DFT results

Compound  Symmetry  Case  Theory  Result  measured
Cu2 Se1 Si1 Te2  Cmc21  -  r2SCAN meta-GGA  κ_L along the highest-κ direction at room temperature (r2SCAN, BTE) 5.17 W/mK  -
ordered BeTe0.8S0.2  I-4  temperature: 300  r2SCAN+rVV10  κ_L along the highest-κ direction at room temperature (r2SCAN, BTE) 30.98 W/mK; average lattice thermal conductivity κ_L at room temperature without isotope scattering (Boltzmann transport equation, r2SCAN) 36.95 W/mK; 4ph scattering rate Γ_4ph normalised by the total rate for heat-carrying modes at room temperature (BTE with r2SCAN force constants) 4.4 %; phonon mean free path at 50% cumulative lattice thermal conductivity at room temperature (BTE, r2SCAN) 223.4 nm; lattice thermal conductivity along the a axis at room temperature from the Boltzmann transport equation with r2SCAN 30.98 W/mK; lattice thermal conductivity along the b axis at room temperature (BTE, r2SCAN) 30.98 W/mK  -
AuInGeTe4  I-4  temperature: 300  r2SCAN meta-GGA  κ_L along the highest-κ direction at room temperature (r2SCAN, BTE) 1.05 W/mK; average lattice thermal conductivity κ_L at room temperature without isotope scattering (Boltzmann transport equation, r2SCAN) 0.97 W/mK; 4ph scattering rate Γ_4ph normalised by the total rate for heat-carrying modes at room temperature (BTE with r2SCAN force constants) 17.7 %; phonon mean free path at 50% cumulative lattice thermal conductivity at room temperature (BTE, r2SCAN) 51.8 nm; lattice thermal conductivity along the a axis at room temperature from the Boltzmann transport equation with r2SCAN 1.05 W/mK; lattice thermal conductivity along the b axis at room temperature (BTE, r2SCAN) 1.05 W/mK  -
Pt1 S1 Si1  Pbca  -  r2SCAN+rVV10  κ_L along the highest-κ direction at room temperature (r2SCAN, BTE) 39.71 W/mK  -
HfTa8Pt8AuGa9  P31m  temperature: 300  r2SCAN meta-GGA  κ_L along the highest-κ direction at room temperature (r2SCAN, BTE) 19.33 W/mK; average lattice thermal conductivity κ_L at room temperature without isotope scattering (Boltzmann transport equation, r2SCAN) 19.22 W/mK; 4ph scattering rate Γ_4ph normalised by the total rate for heat-carrying modes at room temperature (BTE with r2SCAN force constants) 3.0 %; phonon mean free path at 50% cumulative lattice thermal conductivity at room temperature (BTE, r2SCAN) 123.3 nm; lattice thermal conductivity along the a axis at room temperature from the Boltzmann transport equation with r2SCAN 18.98 W/mK; lattice thermal conductivity along the b axis at room temperature (BTE, r2SCAN) 18.98 W/mK  -
3R-CuAlO2  -  temperature: 300, grain: 20  r2SCAN meta-GGA  κ_L along the highest-κ direction at room temperature (r2SCAN, BTE) 76.08 W/mK; average lattice thermal conductivity κ_L at room temperature without isotope scattering (Boltzmann transport equation, r2SCAN) 63.86 W/mK; 4ph scattering rate Γ_4ph normalised by the total rate for heat-carrying modes at room temperature (BTE with r2SCAN force constants) 8.7 %; phonon mean free path at 50% cumulative lattice thermal conductivity at room temperature (BTE, r2SCAN) 84.1 nm; κ_L along c at room temperature (r2SCAN-BTE) 76.08 W/mK  thermal conductivity 3.5 W/(m K) (delafossite, 298 K, bulk material)
Bi1 Cu1 S2  Pnma  temperature: 300  r2SCAN+rVV10  κ_L along the highest-κ direction at room temperature (r2SCAN, BTE) 4.39 W/mK; average lattice thermal conductivity κ_L at room temperature without isotope scattering (Boltzmann transport equation, r2SCAN) 3.10 W/mK; 4ph scattering rate Γ_4ph normalised by the total rate for heat-carrying modes at room temperature (BTE with r2SCAN force constants) 15.4 %; phonon mean free path at 50% cumulative lattice thermal conductivity at room temperature (BTE, r2SCAN) 73.1 nm; lattice thermal conductivity along the a axis at room temperature from the Boltzmann transport equation with r2SCAN 3.07 W/mK; lattice thermal conductivity along the b axis at room temperature (BTE, r2SCAN) 4.39 W/mK  thermal conductivity 0.5 W/(m K) (300 K)
Ga3 Na1 P4 Sn1  P3m1  temperature: 300  r2SCAN+rVV10  κ_L along the highest-κ direction at room temperature (r2SCAN, BTE) 12.17 W/mK; average lattice thermal conductivity κ_L at room temperature without isotope scattering (Boltzmann transport equation, r2SCAN) 9.18 W/mK; 4ph scattering rate Γ_4ph normalised by the total rate for heat-carrying modes at room temperature (BTE with r2SCAN force constants) 14.3 %; phonon mean free path at 50% cumulative lattice thermal conductivity at room temperature (BTE, r2SCAN) 40.1 nm; lattice thermal conductivity along the a axis at room temperature from the Boltzmann transport equation with r2SCAN 12.17 W/mK; lattice thermal conductivity along the b axis at room temperature (BTE, r2SCAN) 12.17 W/mK  -